HSE06 hybrid DFT run on P4O6 (tetraphosphorus hexaoxide) (P2_1/m, #11) finished: computed band-gap energy = 4.83 eV
HSE06 hybrid DFT run on Cl5 In1 Zn2 (Fd-3m, #227) finished: computed band-gap energy = 4.12 eV
HSE06 hybrid DFT run on Ge1 Hg1 Li2 O4 (I-42m, #121) finished: computed band-gap energy = 2.63 eV
HSE06 hybrid DFT run on Al1 Cl6 Cs2 Cu1 (C2/c, #15) finished: computed band-gap energy = 4.78 eV
r2SCAN meta-GGA run on BaPtO3 (P63/mmc) finished: computed band-gap energy = 0.47 eV
HSE06 hybrid DFT run on Ag2 Mn1 Se4 Si1 (Pmn2_1, #31) finished: computed band-gap energy = 2.01 eV
r2SCAN meta-GGA run on Ag2 F1 Pt1 (R-3m, #166) finished: computed band-gap energy = 0.00 eV
r2SCANh run on Ag1 Mg23 O48 Tc1 W7 (P1, #1) finished: computed band-gap energy = 1.52 eV
G0W0 with spin-orbit coupling run on Zn2InAlAs2S2 (P21) finished: computed band-gap energy = 2.03 eV
r2SCAN+rVV10 run on CsHS4 (P1) finished: computed band-gap energy = 2.01 eV
r2SCAN+rVV10 run on Pb6 Te7 Y1 (R-3, #148) finished: computed band-gap energy = 0.00 eV
HSE06 hybrid DFT run on Cs1 Cu1 Se3 Te1 Y2 (Cmcm, #63) finished: computed band-gap energy = 1.86 eV
HSE06 hybrid DFT run on RbAlCl4 (Pnma) finished: computed band-gap energy = 6.86 eV
DD-r2SCANH with spin-orbit coupling run on powellite (calcium molybdenum oxide) finished: computed band-gap energy = 6.08 eV; vs experimental value: band gap = 3.87 eV (powder, optical band gap)
r2SCAN meta-GGA run on F7 Pb1 Sb1 (P-1, #2) finished: computed band-gap energy = 4.73 eV
HSE06 hybrid DFT run on Pb2GaNbO6 (R3) finished: computed band-gap energy = 3.73 eV